{"formula": "wurtzite mercury selenide", "xc": "PET-OMAD-S (machine-learned potential)", "volume [Å³/atom]": 29, "lab value": "HgSe (F-43m): volume 28.15 Å³/atom (diffraction)"}
{"formula": "cubic palladium diantimonide (PdSb₂)", "sg": "Fm-3m", "xc": "DFT-r2SCAN", "volume [Å³/atom]": 24, "lab value": "PdSb2 (Pa-3): volume 22.45 Å³/atom (diffraction)"}
{"formula": "tetragonal SrHgIn₂Ge", "sg": "I4mm", "xc": "DFT-r2SCAN", "volume [Å³/atom]": 27}
{"formula": "cubic Sr₃MgO", "sg": "Pm-3m", "xc": "vdW-DF", "volume [Å³/atom]": 30}
{"formula": "orthorhombic GaAl₂PAs₂", "sg": "Immm", "xc": "vdW-DF3-opt2", "volume [Å³/atom]": 18}
{"formula": "rhombohedral cesium iodate (CsIO₃)", "sg": "R3m", "xc": "r2SCAN+D3(BJ)-ATM", "volume [Å³/atom]": 20, "lab value": "volume 20.37 Å³/atom (296 K, diffraction)"}
{"formula": "orthorhombic CrRe₃Fe₂Al₂", "sg": "Fmmm", "xc": "DFT-r2SCAN", "volume [Å³/atom]": 13}
{"formula": "CsLaS2", "sg": "R-3m", "xc": "DFT-PBEsol", "volume [Å³/atom]": 32}
{"formula": "tetragonal ordered MgGe₀.₅Sn₀.₅", "sg": "I4/mmm", "xc": "DFT-HSE06", "volume [Å³/atom]": 21}
{"formula": "tetragonal Nb₁₀CrRe", "sg": "I4/mmm", "xc": "MACE-MPA-0 (machine-learned potential)", "volume [Å³/atom]": 17}
{"formula": "tetragonal In₄P₂AsSb", "sg": "I-4", "xc": "DFT-PBEsol", "volume [Å³/atom]": 28}
{"formula": "orthorhombic ScSn₂TaO₆", "sg": "Amm2", "xc": "PET-MAD-S 1.6+D3(BJ) (machine-learned potential)", "volume [Å³/atom]": 14}
{"formula": "tetragonal AgCuCdSnSe₄", "sg": "I-4", "xc": "DFT-HSE06", "volume [Å³/atom]": 27}
{"formula": "hexagonal ZrSiC₂", "sg": "P6₃mc", "case": "-0.75% equibiaxial strain in (0001)", "xc": "DFT-HSE06", "volume [Å³/atom]": 13}
{"formula": "rhombohedral tungsten hexachloride (WCl₆)", "sg": "R-3", "case": "at 8 gigapascals", "xc": "rev-vdW-DF2", "volume [Å³/atom]": 20, "lab value": "WCl6 (R-3) at ambient pressure: volume 25.50 Å³/atom (diffraction)"}
{"formula": "PdSe2Br6", "sg": "P-1", "case": "at 4 GPa", "xc": "r2SCAN+D3(BJ)", "volume [Å³/atom]": 26}
{"formula": "cubic ZrVCr₄", "sg": "F-43m", "xc": "mBEEF", "volume [Å³/atom]": 13}
{"formula": "hexagonal Cs₆AgAuO₂", "sg": "P-6m2", "xc": "DFT-PBEsol", "volume [Å³/atom]": 37}
{"formula": "rhombohedral GeSb₂Se₂Te₂", "sg": "R-3m", "case": "+1% equibiaxial strain in (10-10)", "xc": "PET-OMat-S (machine-learned potential)", "volume [Å³/atom]": 28}
{"formula": "LuZnPO", "sg": "R-3m", "xc": "DFT-r2SCAN", "volume [Å³/atom]": 16}
{"formula": "GaBNSb", "sg": "Pmc21", "xc": "DFT (LDA)", "volume [Å³/atom]": 16}
{"formula": "Cu2O", "sg": "Pn-3m", "case": "at 4 GPa", "xc": "vdW-DF3-opt1", "volume [Å³/atom]": 12, "lab value": "Cu2O (Pn-3m) at ambient pressure: volume 12.97 Å³/atom (diffraction)"}
{"formula": "SrO2", "sg": "Immm", "case": "at 10 GPa", "xc": "DFT-PBEsol", "volume [Å³/atom]": 14, "lab value": "SrO2 (I4/mmm) at ambient pressure: volume 13.76 Å³/atom (diffraction)"}
{"formula": "Co5Al4Ge", "sg": "P4/mmm", "case": "+0.5% uniaxial strain along [001]", "xc": "DFT-r2SCAN", "volume [Å³/atom]": 11}